[HSE06@PBE] 3R-WS2 [R3m], sheet, 3 layers: theoretical bandgap = 1.63 eV [observed: WS2 (R3m): band gap 2.56 eV (film, 1 layer, UPS and inverse photoemission)]
[vdW-DF-cx] (001)-oriented rocksalt lutetium monobismuthide surface [Fm-3m, No. 225], thickness t = 9.2 Å: mean density of states in a window of roughly ±0.2 eV centred on E_F = 0.156 states/eV per atom